DFT results

[DFT (PBEsol)] ZrTi3O8 (space group Immm, #71): volume = 11 Å³/atom
[HSEsol] Na4LiBr5 (space group I4/mmm, #139): calculated smallest direct gap = 5.119 eV
[PBE+D3(BJ)] Mo4SSe7 (space group Pm), +3% biaxial strain in the (001) plane: volume = 20 Å³/atom
[DFT (PBEsol)] ZnGeN2 (space group R3m, #160), at 6 GPa (remark: without LO-TO splitting): top optical phonon = 809 cm-1; vs measured: ZnGeN2 (Pna21) at ambient pressure: highest zone-centre phonon = 785.9 cm⁻¹ (single crystal, polarized micro-Raman)
[PW91] PtPb3Se3Te (space group P4/mmm, #123): density of states within about 0.2 eV of the Fermi level = 0.369 states/eV per atom
[DFT (PBEsol)] KNaFeF4 (space group I4mm, #107), at 12 GPa: largest spin moment on one atom = 3.186 μB
[PW91] GeWO5 (space group I4mm, #107): energy of formation = -1.7 eV/atom
[DFT (PBEsol)] In6AlP3Sb4 (space group R3m, #160): bulk modulus = 52 GPa
[DFT-LDA] GaAl3N4 (space group P3m1, #156): calculated band gap = 3.4 eV; vs measured: GaAl3N4 (alloy, P63mc): band gap = 5.2 eV (film, doped, 295 K, photoluminescence)
[DFT (PBEsol)] Cu2AlSn (space group P-6m2), on the lattice of Au2AlSn: calculated band gap = 0.0 eV
[PBE+D3(BJ)] NiOsCl6 (space group C2, #5): volume = 22 Å³/atom
[LAK] Li2O (space group Fm-3m), -2% biaxial strain in the (111) plane (remark: doubtful: the cell isn't fully relaxed): calculated band gap = 6.0 eV; vs measured: unstrained Li2O (Fm-3m): optical gap = 6.6 eV (optical absorption)
[DFT (PBE)] half-Heusler ScPtSb (space group F-43m, #216): mean electron mass = 1.15 m_e
[PET-OMat-S+D3(BJ) (machine-learned potential)] HfVCl8 (space group P2, #3): bulk modulus = 12 GPa
[PBEsol+D3] BiSbTe3, sheet (remark: doubtful): ionization energy = 5.1 eV
[DFT (PBE)] BaCaTi2O6 (space group Imm2), -3% uniaxial strain along [100]: calculated smallest direct gap = 2.433 eV
[PET-OMat-S (machine-learned potential)] Ge5Sn3 (space group P3m1, #156): volume = 29 Å³/atom
[DFT (PBE)] Sn2SiGeO8 (space group Pmmm, #47): calculated band gap = 0.9 eV
[vdW-DF-C09] AgO4I (space group I-42m, #121), +1% biaxial strain in the (001) plane, other dimensions held (remark: without LO-TO splitting): top optical phonon = 659 cm-1
[r2SCAN meta-GGA] Hg5STe4 (space group R3m): energy of formation = -0.2 eV/atom
[DFT (PBE)] β-SiC, -1% uniaxial strain along [001]: calculated smallest direct gap = 4.510 eV; vs measured: unstrained SiC (cubic, F-43m): smallest direct gap = 6.0 eV (300 K)
[r2SCAN meta-GGA] Li2W2O7 (space group P-1), -1% biaxial strain in the (001) plane: longest distance from O to its first shell of neighbours = 2.191 Å, strain normal to the (001) plane = 1.065 %
[r2SCAN meta-GGA] Sc2InN3 (space group I4/mmm), -0.75% uniaxial strain along [110]: energy relative to the unstrained cell = 0.701 meV/atom, uniaxial stress, positive in tension = -2.306 GPa
[PET-OMat-S (machine-learned potential)] TaVO5 (space group P21/m, #11), at 3 GPa: volume = 13 Å³/atom; vs measured: TaVO5 (Pnma) at ambient pressure: volume = 16.19 Å³/atom (diffraction)
[DFT (PBE)] VSe2, sheet, on the lattice of MoSe2: net moment = 0.3 μB/atom
[r2SCAN meta-GGA] kieserite-type MgH2SeO5 (remark: without LO-TO splitting): top optical phonon = 3304 cm-1
[PET-OMAD-S (machine-learned potential)] MnP-type RhGe, +0.8% uniaxial strain along [100]: volume = 15 Å³/atom; vs measured: unstrained RhGe (Pnma): volume = 15.01 Å³/atom (diffraction)
[optB88-vdW] PtLiSi (space group F-43m, #216): density of states within about 0.2 eV of the Fermi level = 0.441 states/eV per atom, mean Fermi velocity = 8.251 10⁵ m/s
[PBE+rVV10L] HfTe2 (space group P-3m1, #164), +1% biaxial strain in the (0001) plane: volume = 30 Å³/atom
[r2SCAN+D3(BJ)-ATM] α-SnO (space group P4/nmm), started as Cmce: elastic constant C44 = 29.91 GPa, energy relative to the P4/nmm structure = 0.00 meV/atom
[HSE06@PBE] LuYAl2O6 (space group P4/mmm, #123), at 4.5 GPa: calculated band gap = 4.8 eV
[PBE+D3(BJ)] SnSSe (space group P-3m1, #164), +1.5% biaxial strain in the (0001) plane: lowest optical phonon at the zone centre (negative if imaginary) = 29.43 cm⁻¹